Computed values

V2WC3 [P-62c] by PET-OMAD-S (machine-learned potential) → elastic constant C$_{44}$ 186.7 GPa, VRH Poisson's ratio 0.233, longitudinal wave speed c$_{L}$ in a polycrystal 7.803 km/s, polycrystalline shear wave velocity 4.604 km/s, Debye temperature from elastic constants 719.3 K
V$_{2}$Fe$_{3}$C$_{2}$ [C2/c] by GGA-PBE → maximum local spin moment 1.310 μ_B
SnZnS$_{2}$ [R3m], (0001) in-plane biaxial strain of +2.4% by GLLB-SC → calculated minimum vertical band gap 1.677 eV
Ga3PAs2 [Pmm2], +3% biaxial strain in the (100) plane, other dimensions held by GFN1-xTB (tight binding) → ΔE vs. the undeformed cell 17.76 meV atom⁻¹, mean in-plane stress σ$_{∥}$ (positive = tensile) 3.774 GPa
MoS$_{2}$, sheet, strained -2.4% along both in-plane axes by GGA-PBE → ΔE vs. the undeformed cell 18.42 meV atom⁻¹, average in-plane stress (tensile positive) -4.381 N/m
rock-salt SrS [Fm-3m], +3% uniaxial strain along [001], other dimensions held by r2SCAN meta-GGA → average nearest-neighbor distance 3.022 Å, shortest bond length from S to its first coordination sphere 3.022 Å, longest S bond length in the first coordination shell 3.112 Å
ZrSSe, sheet by GGA-PBEsol (remark: doubtful) → ionization potential 5.74 eV
GeSi$_{2}$O$_{6}$ [C2], (100) in-plane biaxial strain of +1.5% by GGA-PBE → ΔE vs. the undeformed cell 1.452 meV atom⁻¹, mean in-plane stress σ$_{∥}$ (positive = tensile) 1.330 GPa
ZrNbCN [P4/mmm] by GGA-PBEsol → cell length a 3.176 Å, unit cell dimension c 4.533 Å, volumetric mass density 7.633 g/cm^3, average nearest-neighbor distance 2.246 Å, shortest bond length from N to its first coordination sphere 2.246 Å, longest N bond length in the first coordination shell 2.267 Å
GaBN$_{2}$ [P3m1], (0001) in-plane biaxial strain of +1.6% by MACE-MPA-0 (machine-learned potential) → volume 8.8 Å^3/atom
Ba$_{2}$Hf$_{2}$P$_{3}$Cl$_{3}$ [P$\bar{6}$m2] by GGA-PBEsol → cell length a 6.693 Å, unit cell dimension c 6.151 Å, volumetric mass density 5.782 g/cm^3, average nearest-neighbor distance 2.730 Å
TlGa$_{2}$AlP$_{4}$ [Pm] by DFT-LDA (remark: doubtful: it includes the strain energy of another functional's geometry) → ΔH$_{f}$ -0.26 eV atom⁻¹
SbBr3 [C2/m], -0.8% uniaxial strain along [100] by r2SCAN+D4 → ΔE vs. the undeformed cell 0.188 meV atom⁻¹, σ$_{uniaxial}$ (tensile > 0) -0.173 GPa
Sr2HfNbO6 [P4/mmm, No. 123] by GGA-PBEsol (remark: doubtful: it includes the strain energy of another functional's geometry) → ΔH$_{f}$ -3.13 eV atom⁻¹
LaTe$_{2}$ [Pa$\bar{3}$] by r2SCAN+D3(BJ) → volume 38.8 Å^3/atom; vs expt.: LaTe2 (P4/nmm): volume = 31.74 Å³/atom (diffraction)
PbSi$_{5}$C$_{4}$Ge$_{2}$ [R3] by GGA-PBEsol → volume 14.7 Å^3/atom
V$_{2}$SSe$_{3}$ [P3m1], (0001) in-plane biaxial strain of -1% by DFT-LDA (remark: doubtful) → ΔE vs. the undeformed cell 2.875 meV atom⁻¹, mean in-plane stress σ$_{∥}$ (positive = tensile) -1.987 GPa
Zr$_{2}$CO [R$\bar{3}$m] by GGA-PBE → volume 12.7 Å^3/atom
Rb$_{2}$N$_{2}$O$_{3}$Se$_{2}$S [Pm], +1.6% biaxial (001) strain at constant perpendicular cell length by GGA-PBEsol (remark: doubtful) → electron effective mass 1.29 m0
Al$_{3}$GaSe$_{6}$ [R3] by GGA-PBEsol → ΔH$_{f}$ -0.70 eV atom⁻¹
cubic BAs [F$\bar{4}$3m] by GGA-PBE → volume 14.0 Å^3/atom; vs expt.: volume = 13.63 Å³/atom (diffraction)
ZnCl$_{2}$, sheet by PET-MAD-S 1.6 (machine-learned potential) → ΔH$_{f}$ -1.35 eV atom⁻¹
VO$_{2}$ [I4/mmm] by GGA-PBEsol → DOS near E$_{F}$ (about ±0.4 eV) 0.481 states/eV per atom, spin polarization around the Fermi energy 52.36 %
Sb2Te3, sheet, +1% biaxial strain in its plane by PBE+D4 → minimum optical phonon frequency ω$_{min}$ at the Γ point (imaginary modes negative) 48.09 cm^-1